Q: What does MACE-MPA-0 (machine-learned potential) give for HfZrTi2N4 (Pmm2)?
A: The K0 is 252 GPa.

Q: What does HSEsol give for GaGe2S5Sb (P3m1)?
A: The theoretical band gap is 0.56 eV.

Task: estimate the HSE06 hybrid DFT result for Br3CsHg (Pm-3m) (-2% uniaxial strain along [111]).
Answer: theoretical band gap 0.00 eV
Experimentally, unstrained Br3CsHg (trigonal noncentrosymmetric, P32) has a band gap of 3.0 eV (powder, UV-vis diffuse reflectance).

Q: What does vdW-DF2 give for SnZnO2 (P4mm)?
A: The volume is 18.3 Å³ per atom.

Task: estimate the optB88-vdW result for CuGaO4Si (Cc) (+1.5% biaxial strain in the (001) plane).
Answer: theoretical band gap 0.80 eV

Task: estimate the PBEsol+D3(BJ) result for CdHgS2 (P-4m2).
Answer: ΔHf -0.47 eV per atom

Task: estimate the MACE-MPA-0 (machine-learned potential) result for Nb2O6PbSr (P4/mmm).
Answer: ΔHf -2.50 eV per atom

Q: What does DFT (PBEsol) give for Fe2PS5 (Imma)?
A: The mean density of states in a window of roughly ±0.4 eV centred on EF is 0.701 states/eV per atom, the spin polarization near EF is -6.06 % and the largest single-site spin moment (m_max) is 0.863 Bohr magnetons.

Task: estimate the revPBE result for GeO8SiSn2 (Pmmm) (remark: doubtful: it includes the strain energy of another functional's geometry).
Answer: ΔHf -1.57 eV per atom

Q: What does CHGNet 0.3.0 (machine-learned potential) give for AsGa (+1% biaxial strain in the (110) plane)?
A: The volume is 24.0 Å³ per atom.
Measurements on unstrained AsGa (F-43m) find a volume of 22.59 Å³/atom (diffraction).

Q: What does revPBE give for O4SiSn (F-43m)?
A: The me* is 0.50 m_0.

Task: estimate the DFT (PBEsol) result for GeO6Si2 (C222) (-0.8% biaxial strain in the (001) plane).
Answer: volume 14.6 Å³ per atom